Compound & Symmetry & Case & Theory & Remark & Result & measured \\
\hline
gas-phase reaction Bi(OEt)3 → BiH(OEt)2 + MeCHO & - & - & PBE0-D3(BJ) & - & magnitude of the transition state's imaginary frequency 505 cm-1; C-H distance in the transition state (breaking bond) 1.458 Å; Bi-O distance in the transition state (breaking bond) 2.507 Å; Bi-H distance in the transition state (forming bond) 1.964 Å & - \\
the gas-phase dissociative electron attachment e⁻ + HO2 → O2⁻ + H & - & parent molecule: hydroperoxyl radical & PBE0-D3(BJ)//ωB97X-D3(BJ) & not checked against measurements & thermochemical threshold energy at 0 K 1.67 eV & - \\
4H-SiC & P63mc & Fe on C's site, 4H polytype, quasi-cubic (k) C site, charge +2, 2 unpaired electrons, Fe relaxed off the site & r²SCAN & - & distance from Fe to Si (the 2 nearest Si among the neighbors of Fe and of its starting site) 2.15 Å; stretching force constant between Fe and Si (the 2 nearest Si among the neighbors of Fe and of its starting site) 12.8 eV/Å²; distance from Fe to Si (the 3rd nearest Si among the neighbors of Fe and of its starting site) 2.16 Å; stretching force constant between Fe and Si (the 3rd nearest Si among the neighbors of Fe and of its starting site) 11.9 eV/Å²; distance from Fe to C (the nearest C among the neighbors of Fe and of its starting site) 2.29 Å; stretching force constant between Fe and C (the nearest C among the neighbors of Fe and of its starting site) 2.3 eV/Å² & - \\
the gas-phase reaction Al(NiPr2)3 → AlH(NiPr2)2 + iPrN=CMe2 & - & - & ωB97M(2)//PBE0-D3(BJ) & not checked against measurements & activation enthalpy at 298 K (one step) 140.0 kJ/mol & - \\
SiClN(CH$_{3}$)$_{2}$* dissociation to N(CH$_{3}$)$_{2}$* + SiCl* on NbSi$_{2}$(10-12)-Si & - & - & RPBE//rev-vdW-DF2 & - & activation barrier from the adsorbed reactant 0.34 eV & - \\
monoclinic HfO2 & P21/c & Re on Hf's site, in its lowest form at each charge & HSE & the supercell may bias an open shell's anisotropy; not checked against measurements & slope of the formation energy with tensile biaxial strain in the (001) plane (charge 0) 71 meV/%; slope of the formation energy with tensile strain under uniaxial stress along [100] (charge 0) -4 meV/% & - \\
triniobium octabromide (Nb$_{3}$Br$_{8}$) & R-3m & - & r²SCAN+rVV10//rev-vdW-DF2 & open d shells are described poorly without a U; on a k-mesh that can miss the band edges & calculated band gap 0.58 eV & optical gap 0.37 eV (layer-dimerized low-temperature phase, single crystal, FTIR transmission spectroscopy) \\
the second transition state in the aqueous cleavage of the Si-H bond of Si-H on the dimer of a nine-atom cage cut from Si(100) and capped with H (a cluster model of silicon) by OH⁻ & - & 3 further explicit waters, etchant at 1 mol/L, associative path; at this point: Si-H breaks & B3LYP-D4/C-PCM & - & Si-H distance (bond to the leaving group) 2.253 Å; magnitude of the imaginary frequency 154 cm-1 & - \\